DFT results

Crystal; Space group; System; Theory; Result; observed
CaNb2O6; P21/c; -; HSE06 with spin-orbit coupling where it matters, over all directions; effective mass of electrons 2.39 m_0; -
molybdenum sulfide selenide; P3̄m1; -; DD-r²SCANH with spin-orbit coupling; calculated E_gap 1.24 eV; MoSeS (P3m1): band gap = 1.96 eV (film, 1 layer, 13 K, scanning tunnelling spectroscopy)
ordered Mg₀.₅Zn₀.₅SiAs₂; I4̄; -; r²SCAN+rVV10; magnetization M 0.00 μ_B/atom; -
Re2RhPt8; C2/m; -; DFT (r2SCAN); volume 15.0 Å³/atom; -
Co3 H2 K2 O10 V2; C2/m; -; r²SCAN+U; magnetization M 0.00 μ_B/atom; -
Al1 Cu5 Pd4; P1̄; -; r²SCAN+rVV10; "mass per unit volume 9.92 g/cm³; formation energy ΔEcp relative to the most competing phases 32 meV/atom; E_coh 4.52 eV atom⁻¹; electronic density of states at the Fermi level N(EF) 0.26 per eV per atom"; -
Al2 O5 Sr2; Ima2; Hg replacing Al; the study of a defect (r²SCAN, against HSE06's band edges, with one trapped carrier's self-interaction removed); defect formation energy (DFE) with EF at the center of the band gap, under defect-favoring growth conditions 0.15 eV; -
Au2 In1 Mg7; C2/m; -; DFT (r2SCAN); magnetization M 0.00 μ_B/atom; -